Computed values

S₆SeSn₄Te (P3m1) was studied in r2SCAN+rVV10, where its density equals 4.925 g/cm³, its mean distance to the nearest neighbour equals 2.626 Å, its lattice constant a equals 3.731 Å and its mean distance from the Sn site to its first shell of neighbours equals 2.607 Å.
RuSi (P2₁/c) was studied in r²SCAN, where its density equals 8.271 g/cm³, its mean distance to the nearest neighbour equals 2.418 Å, its lattice constant a equals 4.584 Å, its lattice constant b equals 4.633 Å, its lattice constant c equals 5.418 Å and its β of the conventional cell equals 115.6 °. When RuSi (cubic) is measured, the density is 8.246 g/cm³.
Within r2SCAN+D3(BJ), BrGaO (Pmmn) is found to have a density of 5.209 g/cm³, a mean distance to the nearest neighbour of 2.117 Å, a lattice constant a of 3.382 Å, a lattice constant b of 3.705 Å, a lattice constant c of 8.427 Å and a mean distance from the Ga site to its 4 nearest neighbours of 2.017 Å.
Within PBEsol, Ag₂Al₂CoCuTi₂ (P-4m2) is found to have a density of 7.031 g/cm³, a mean distance to the nearest neighbour of 2.636 Å, a lattice constant a of 4.331 Å, a lattice constant c of 6.143 Å and a mean distance from the Ag site to its 8 nearest neighbours of 2.655 Å.
Zr4Ir3RhPt4Zn4 (P-43m) was studied in r²SCAN, where its density equals 13.44 g/cm³, its mean distance to the nearest neighbour equals 2.753 Å, its lattice constant a equals 6.364 Å and its mean distance from the Zr site to its 8 nearest neighbours equals 2.756 Å.
Within r²SCAN, Sb₄Sc₅Se (I4/m) is found to have a density of 5.352 g/cm³, a mean distance to the nearest neighbour of 2.868 Å, a lattice constant a of 9.176 Å, a lattice constant c of 5.828 Å and a mean distance from the Sb site to its 6 nearest neighbours of 2.918 Å.
K3WO4F (P-43m) was studied in HSE06, where its density equals 3.454 g/cm³, its mean distance to the nearest neighbour equals 2.229 Å and its lattice constant a equals 5.695 Å.
Ag₂S₅Sc₂Zn (Cm) was studied in r²SCAN, where its density equals 3.805 g/cm³, its mean distance to the nearest neighbour equals 2.412 Å, its lattice constant a equals 20.97 Å, its lattice constant b equals 4.033 Å, its lattice constant c equals 5.698 Å and its β of the conventional cell equals 105.8 °.
Within r2SCAN+rVV10, CdGe2ZnO4 (Imm2) is found to have a density of 5.888 g/cm³, a mean distance to the nearest neighbour of 2.040 Å, a lattice constant a of 5.182 Å, a lattice constant b of 5.463 Å, a lattice constant c of 7.712 Å and a mean distance from the Ge site to its 4 nearest neighbours of 2.012 Å.
Within PBEsol, Pt (Fm-3m) is found to have a density of 21.63 g/cm³, a mean distance to the nearest neighbour of 2.767 Å, a lattice constant a of 3.913 Å and a mean distance from the Pt site to its 12 nearest neighbours of 2.767 Å. In experiments on Pt (Fm-3m), the density is 21.45 g/cm³ (pure) and a = 3.924 Å (fcc).
CdCu₂SiTe₄ (Ama2) was studied in HSE06, where its density equals 5.679 g/cm³, its mean distance to the nearest neighbour equals 2.589 Å, its lattice constant a equals 8.626 Å, its lattice constant b equals 8.665 Å and its lattice constant c equals 12.17 Å. When CdCu2SiTe4 (stannite, I-42m) is measured, the density is 5.86 g/cm³ (300 K, X-ray).
C₂Cr₂Mo₃N₃ (I4mm) was studied in r²SCAN (remark: doubtful), where its density equals 7.712 g/cm³, its mean distance to the nearest neighbour equals 2.076 Å, its lattice constant a equals 3.004 Å, its lattice constant c equals 21.84 Å and its mean distance from the Mo site to its 6 nearest neighbours equals 2.176 Å.
Within PBEsol, IrMoSi₃Ti (Amm2) is found to have a density of 8.324 g/cm³, a mean distance to the nearest neighbour of 2.524 Å, a lattice constant a of 3.226 Å, a lattice constant b of 4.078 Å, a lattice constant c of 12.75 Å and a mean distance from the Ir site to its 6 nearest neighbours of 2.537 Å.
Cs2NaYbI6 (Fm-3m) was studied in HSE06, where its density equals 4.428 g/cm³, its mean distance to the nearest neighbour equals 3.257 Å, its lattice constant a equals 12.24 Å and its mean distance from the I site to its 2 nearest neighbours equals 3.061 Å.
Within PBEsol, CoRh₂Ta (Ama2) is found to have a density of 13.77 g/cm³, a mean distance to the nearest neighbour of 2.598 Å, a lattice constant a of 4.314 Å, a lattice constant b of 9.303 Å, a lattice constant c of 5.356 Å and a mean distance from the Ta site to its 12 nearest neighbours of 2.680 Å.
Within HSE06, Be₄CdSSe₄ (R3m) is found to have a density of 4.456 g/cm³, a mean distance to the nearest neighbour of 2.224 Å, a lattice constant a of 3.708 Å, a lattice constant c of 46.62 Å and a mean distance from the Cd site to its 4 nearest neighbours of 2.568 Å.